{"compound": "ordered In0.5Al0.5AsN2", "space_group": "P3m1", "method": "r²SCAN", "density of states within about 0.2 eV of the Fermi level [states/eV per atom]": 0.101}
{"compound": "Sb2GaP3", "space_group": "Imm2", "system": "in the In2GaP3 lattice", "method": "PBE+D3(BJ)", "density of states within about 0.2 eV of the Fermi level [states/eV per atom]": 0.526}
{"compound": "CdZnS2", "space_group": "P3m1", "method": "AM05+U", "remark": "doubtful: it includes the strain energy of another functional's geometry", "energy relative to the R3m structure [meV/atom]": 1.04}
{"compound": "Sc3Ga2AlN6", "space_group": "P3m1", "system": "(0001) biaxial strain, ε = +3%", "method": "MACE-MPA-0 (machine-learned potential)", "energy relative to the unstrained cell [meV/atom]": 13.59, "mean in-plane stress, positive in tension [GPa]": 5.272}
{"compound": "ordered In0.75Ga0.25Te0.25Se0.75", "space_group": "Pm", "system": "(001) biaxial strain, ε = -0.75%", "method": "r2SCAN+D3(BJ)", "longest distance from Ga to its first shell of neighbours [Å]": 2.629, "strain normal to the (001) plane [%]": 0.546}
{"compound": "LaTi2BiO6", "space_group": "Cm", "method": "WC", "density of states within about 0.2 eV of the Fermi level [states/eV per atom]": 0.218}
{"compound": "HgZn2Se3", "space_group": "Immm", "method": "vdW-DF-cx", "density of states within about 0.2 eV of the Fermi level [states/eV per atom]": 0.382}
{"compound": "alpha-cristobalite SiO2", "space_group": "P41212", "system": "-1% uniaxial strain along [110]", "method": "non-SCC DFTB (tight binding)", "energy relative to the unstrained cell [meV/atom]": 0.262, "uniaxial stress, positive in tension [GPa]": -0.604}
{"compound": "SrPbSn2O6", "space_group": "P4/mmm", "method": "MACE-MPA-0 (machine-learned potential)", "shear modulus (Hill average) [GPa]": 81.79, "Young's modulus (Hill average) [GPa]": 205.5, "elastic constant C11 [GPa]": 260.8, "elastic constant C12 [GPa]": 80.32, "elastic constant C13 [GPa]": 80.13, "elastic constant C33 [GPa]": 262.9}
{"compound": "Cs2PbSnI6", "space_group": "P4/m", "system": "at 4 GPa", "method": "DFT-LDA", "change in volume [%]": -13.02}
{"compound": "Ag2Nb3S6Te", "space_group": "Amm2", "system": "(001) biaxial strain, ε = -1.5%", "method": "GGA-PBEsol", "density of states within about 0.4 eV of the Fermi level [states/eV per atom]": 0.382, "energy relative to the unstrained cell [meV/atom]": 6.647, "mean in-plane stress, positive in tension [GPa]": -3.652}
{"compound": "TiTaSi2", "space_group": "P-6m2", "method": "GGA-PBEsol", "remark": "without LO-TO splitting", "top optical phonon [cm-1]": 416}
{"compound": "Fe2Co3Pt3", "space_group": "P-4m2", "method": "GGA-PBE", "net moment [μB/atom]": 1.48}
{"compound": "ordered Ge0.1Si0.9", "space_group": "I-4m2", "system": "ε_[100] = +0.8%, uniaxial", "method": "GFN1-xTB (tight binding)", "hole mass (harmonic mean over directions) [m_e]": 0.288, "energy relative to the unstrained cell [meV/atom]": 0.525, "uniaxial stress, positive in tension [GPa]": 0.942}
{"compound": "β-MnO2", "experiment": "volume = 9.25 Å³/atom (diffraction)", "method": "GGA-PBEsol", "remark": "not the ground state", "volume [Å³/atom]": 9.3}
{"compound": "β-Sn", "system": "(001) biaxial strain, ε = -3%", "method": "GGA-PBE", "strain normal to the (001) plane [%]": 2.061}
{"compound": "RuNbO4", "space_group": "Cmmm", "system": "(100) biaxial strain, ε = +2.4%", "method": "GGA-PBE", "lattice constant a [Å]": 6.572, "lattice constant b [Å]": 6.893, "lattice constant c [Å]": 3.119, "density [g/cm³]": 6.063, "mean distance to the nearest neighbour [Å]": 2.021, "shortest distance from O to its first shell of neighbours [Å]": 2.004}
{"compound": "ordered W0.5Mo0.5SeTe", "space_group": "P3m1", "method": "HSE", "computed smallest direct gap [eV]": 1.595}
{"compound": "ordered RbGeCl1.5Br1.5", "space_group": "P-4m2", "system": "in the Cs2Ge2Cl3Br3 lattice", "method": "HSE06@PBE", "computed band gap [eV]": 0.99}
{"compound": "Pb2RuNbO6", "space_group": "P4/mmm", "system": "(001) biaxial strain, ε = +2%", "method": "GGA-PBE", "volume [Å³/atom]": 13.5}
{"compound": "hexagonal close-packed Ru", "system": "(0001) biaxial strain, ε = +0.5%", "experiment": "unstrained Ru (hexagonal, P63/mmc): band gap = 0 eV (a metal, no gap)", "method": "GGA-PBEsol", "computed band gap [eV]": 0.00}
{"compound": "delafossite ScCuO2", "space_group": "R-3m", "experiment": "optical gap = 3.88 eV (3-layer polytype, powder, UV-vis absorption spectra)", "method": "PBE+U", "computed smallest direct gap [eV]": 2.645}
{"compound": "NaAu2", "space_group": "Fd-3m", "system": "at 2.5 GPa", "method": "MACE-MPA-0 (machine-learned potential)", "shear modulus (Hill average) [GPa]": 26.23, "Young's modulus (Hill average) [GPa]": 70.10, "elastic constant C11 [GPa]": 95.21, "elastic constant C12 [GPa]": 59.50, "elastic constant C44 [GPa]": 33.94, "Poisson's ratio (Hill average)": 0.336}
{"compound": "Bi2Te3", "system": "sheet", "method": "r²SCAN", "computed band gap [eV]": 1.24}